Calculated properties

PBEsol+DMFT run on CoTi₂Se₄, (110) film, about 10 Å thick, with S for the outermost Se finished: calculated E_gap = 0.0 eV
r2SCAN meta-GGA run on LaNi2GeN [Cmcm], (100) surface, 7.3 Å film finished: calculated E_gap = 0.0 eV
HISS+SOC run on AgCdGaTe₃ (010) [Cm], 8.9 Å film finished: calculated E_gap = 2.3 eV
HSE06+D3 run on LaFAt₂ [R3m], sheet, 3 layers finished: calculated E_gap = 3.1 eV
vdW-DF-C09 run on KAgHfS₃ [Cmcm] finished: calculated E_gap = 1.0 eV
r2SCAN meta-GGA run on TiCu₂Ga (110) [Fm3̄m], 4.2 Å film finished: calculated E_gap = 0.0 eV
HISS run on Pt₃Pd [P6₃/mmc] finished: calculated E_gap = 0.0 eV
r2SCAN meta-GGA run on Ga₅SbAs₂Se₃ [Pmm2] finished: calculated E_gap = 0.6 eV
HSE06 hybrid DFT run on NbPt3, (100) film, about 9 Å thick, with Pd for the outermost Pt finished: calculated E_gap = 0.0 eV
HSE06 hybrid DFT run on Hf₄AuZnC₂ (112̄0) [P6̄m2], 6.5 Å film finished: calculated E_gap = 0.0 eV
r2SCAN+SOC run on Pt₂AgGa₂ (100) [P4/mbm], 7.4 Å film finished: calculated E_gap = 0.0 eV
HSE06 hybrid DFT run on LaYCu₂ (110) [Fm3̄m], 5.0 Å film finished: calculated E_gap = 0.0 eV
r2SCAN meta-GGA run on B₃AlNAs₃ [Amm2] finished: calculated E_gap = 0.2 eV
r2SCAN+rVV10 run on Ni₅GeS₂ [I4/mmm] finished: calculated E_gap = 0.0 eV
r2SCAN meta-GGA run on CrB-type YGe [Cmcm] finished: calculated E_gap = 0.0 eV; vs experiment: band gap = 0 eV (metallic, no gap)
HSE06 hybrid DFT run on Y₃Fe₂B₂N₃ (100) [I4/mmm], 6.8 Å film finished: calculated E_gap = 0.0 eV
HISS+SOC run on Sr2VN3 [C2/c] finished: calculated E_gap = 3.0 eV
TPSS run on SnSi₆C [Cm] finished: calculated E_gap = 0.0 eV
RS-DDH run on AgLiCdSiSe₄ [I4̄] finished: calculated E_gap = 2.1 eV
GGA-PBEsol run on CsMg₂Hg₂As₃ [Pmmm] finished: calculated E_gap = 0.0 eV
r2SCAN+SOC run on iridium monoboride (112̄0) [P6̄m2], 13.6 Å film finished: calculated E_gap = 0.0 eV
HISS run on ZrAgAl, (100) film, about 11 Å thick, with Zn for the outermost Ag finished: calculated E_gap = 0.0 eV
HSE12+SOC run on Na₂ThF₆ (112̄0) [P3̄1m], 11.3 Å film finished: calculated E_gap = 8.7 eV
r2SCAN+D3(BJ) run on Cd₃SnSe₄ (100) [I4̄2m], 6.2 Å film finished: calculated E_gap = 1.1 eV
HISS run on BaAg₂BSe₄ (100) [I4̄2m], 13.6 Å film finished: calculated E_gap = 0.0 eV
HSE06 hybrid DFT run on Sr₃CaGe₂O₈ [Amm2] finished: calculated E_gap = 4.7 eV
HSE06 hybrid DFT run on barium aluminate [C2] finished: calculated E_gap = 5.6 eV; vs experiment: BaAl2O4 (P63): optical gap = 6.5 eV (roughly, at 10 K, by ultraviolet excitation spectroscopy, on a powder)
HSE06 hybrid DFT run on SrAg₂SbAs (100) [P4/nmm], 4.6 Å film finished: calculated E_gap = 0.0 eV
vdW-DF2 run on YSc₂InC [P4/mmm] finished: calculated E_gap = 0.0 eV
HSE06 hybrid DFT run on Cu₂SiS₃ (010) [Fdd2], 16.5 Å film finished: calculated E_gap = 2.0 eV; vs experiment: bulk Cu2SiS3 (Cc): band gap = 2.56 eV (powder)
HSE06 hybrid DFT run on In₃Al₂N₂P₃ (100) [Imm2], 3.8 Å film finished: calculated E_gap = 1.7 eV
PBEsol+D3(BJ) run on Ga₅P₂As₂Sb (100) [C2], 8.9 Å film finished: calculated E_gap = 0.8 eV